{"compound": "CuInSnS4", "space_group": "I-4, No. 82", "method": "PET-OMAD-S+D3(BJ) (machine-learned potential)", "cell volume per atom [Å^3/atom]": 22}
{"compound": "GaS", "space_group": "Pnnm, No. 58", "method": "DFT-PBEsol", "remark": "without LO-TO splitting", "highest Γ-point phonon frequency [cm^-1]": 389, "experimental value": "GaS (layered hexagonal, P63/mmc): highest zone-centre phonon = 359 cm⁻¹ (Raman spectroscopy)"}
{"compound": "ordered BaSe0.8Te0.2", "space_group": "Immm, No. 71", "method": "DFT-r2SCAN", "frequency of the lowest Γ-point optical mode (negative values denote imaginary frequencies) [cm^-1]": 46.48, "one-third of the trace of the high-frequency dielectric tensor": 4.885, "polarization-averaged long-wavelength refractive index": 2.210}
{"compound": "Rb2Li2TeSe", "space_group": "Imma, No. 74", "system": "uniaxial strain ε = +1% along [001]", "method": "DD-r2SCANH+SOC", "theoretical minimum direct energy gap [eV]": 3.885}